Computed values

Compound, Symmetry, System, experiment, Method, Remark, Computed E_g [eV]
AuAlTeSe, P4/nmm, -1.5% biaxial strain in the (001) plane, -, LDA (VWN), -, 0.0
monoclinic SnPbSi4Ge6, #6, "(010) biaxial strain, ε = -4.5%", -, optB88-vdW, -, 0.0
B1 magnesium telluride, -, "+1.5% biaxial strain parallel to (001), zero out-of-plane strain", unstrained MgTe (phase not stated): band gap 3.6 eV, PBEsol, -, 0.3
4H-silicon carbide, #186, "initial structure: P63mc, variant 2", "band gap 3.26 eV (4H, 300 K)", HSE06@PBE, -, 3.2
tetragonal RuPt, #123, "(001) biaxial strain, ε = -0.8%", -, PBEsol, -, 0.0
trigonal BaSr2O3, #164, "under uniaxial strain of -3% in the [0001] direction, other dimensions fixed", -, RPBE, -, 2.8
tetragonal zirconium silicate, #115, -, ZrSiO4 (I41/amd): band gap 7.1 eV (estimate from synchrotron-excited luminescence spectra), LAK, -, 3.2
chalcopyrite beryllium silicon nitride, -, -, -, HSE06@PBE, -, 4.9
trigonal BaBeSe2, #156, -, -, PBEsol, -, 0.8
hexagonal Ta2Nb2ZrWN6, #174, in the unit cell of Ta2Nb2MoWN6, -, PBE, -, 0.0
trigonal Sn5Ge7Si4, #156, -, -, HSE06, "doubtful: the step to a band edge, which was taken from another method's bands, may not hold here", 0.0
Hf2TiS5Se, -, "sheet, on the lattice of Hf2ZrS5Se", -, HSE06, -, 1.4
rhombohedral tricalcium tungstate, #148, -, "Ca3WO6 (P21/c): band gap 3.6 eV (powder, diffuse reflectance)", AM05, -, 3.4
TaNbP2, Imm2, +1% biaxial strain in the (010) plane, -, WC, -, 0.0
cubic BaSrHfTiO6, #216, P = 15 GPa, -, PBE+U, -, 3.1
cubic boron nitride, #216, -, band gap 6.4 eV (cubic), PBEsol, -, 4.3
rhombohedral Bi3SbTe6, #160, "(001) biaxial strain, ε = -1%", -, PBE+D3, -, 0.3
trigonal LuScGa2O6, #164, -, -, HSE06, -, 4.5
Nb2AsP, Imm2, +0.5% biaxial strain in the (001) plane, -, PBEsol, -, 0.0
HgCoO2, R3m, -, -, PBEsol, not the ground state, 0.0
CdZnF4, Cmmm, -3% uniaxial strain along [100], -, GW (G0W0 from PBE), -, 6.0
layered perovskite strontium pyroniobate, #36, "(100) biaxial strain, ε = -0.5%", "unstrained Sr2Nb2O7 (layered perovskite, Cmc21): band gap 3.9 eV", PBEsol, -, 2.6
LaBiAl2O6, R32, -, -, HSE06@PBE, -, 3.8
α-quartz-type iron phosphate, -, -, -, B3LYP, not the ground state, 3.9